First-principles data

Compound & Symmetry & Functional & Remark & net spin moment [μB per atom] & experimental value \\
\hline
Li4HgAs2Se8 & P-4 & r2SCAN & - & 0.00 & - \\
B$_2$H$_5$Cl & P2$_1$/m, monoclinic & r2SCAN+D4 & - & 0.00 & - \\
CaBiO$_2$I & I4mm, tetragonal & r2SCAN & - & 0.00 & - \\
PtSnSe & Pca2$_1$, orthorhombic & PBE & - & 0.00 & - \\
ScPtP & Pnma, orthorhombic & HSE06 & - & 0.00 & - \\
FeSi$_4$P$_4$ & P1, triclinic & r2SCAN+rVV10 & - & 0.00 & - \\
Sr$_3$Mg$_3$W$_2$O$_{12}$ & Ia-3d, cubic & r2SCAN & - & 0.00 & - \\
KNbF$_3$ & Pm-3m, cubic & r2SCAN & - & 0.00 & - \\
PtTe2Br6 & P-1 & r2SCAN+rVV10 & - & 0.00 & - \\
Mn2NiPtSb2 & R3m & r2SCAN & - & 1.37 & - \\
PbHgMoO$_5$ & C2/c, monoclinic & r2SCAN & - & 0.00 & - \\
Cu2BeO3 & Cmc21 & r2SCAN & - & 0.33 & - \\
GdAl2Ge2 & P-3m1 & PBE & - & 1.39 & - \\
Mn3Ni4Al & P4/mmm & r2SCAN & the magnetic order is undecided & 0.00 & - \\
Li$_2$PdSi & F-43m, cubic & r2SCAN & - & 0.00 & - \\
CrSCl & P2/c & r2SCAN+rVV10 & - & 0.00 & - \\
Ca2ZnH6 & Fm-3m & r2SCAN & - & 0.00 & - \\
ZrTi$_3$Fe$_8$ & P-4m2, tetragonal & r2SCAN & - & 1.14 & - \\
NaCo3CrS5 & R-3m & r2SCAN & - & 0.00 & - \\
Cs$_2$MgHgF$_6$ & Fm-3m, cubic & r2SCAN+rVV10 & - & 0.00 & - \\
double perovskite WMnPb$_{2}$O$_{6}$ & Pnma, no. 62 & r2SCAN+U & - & 0.00 & - \\
Fe2NiGa & F-43m & PBE & - & 1.22 & saturation moment per atom = 1.222 μB (inverse Heusler, Hg2CuTi type, SQUID magnetometry) \\
Ba$_2$NiPoO$_6$ & Fm-3m, cubic & r2SCAN+U & - & 0.00 & - \\
RbAgGe$_2$S$_5$ & P222$_1$, orthorhombic & r2SCAN+rVV10 & - & 0.00 & - \\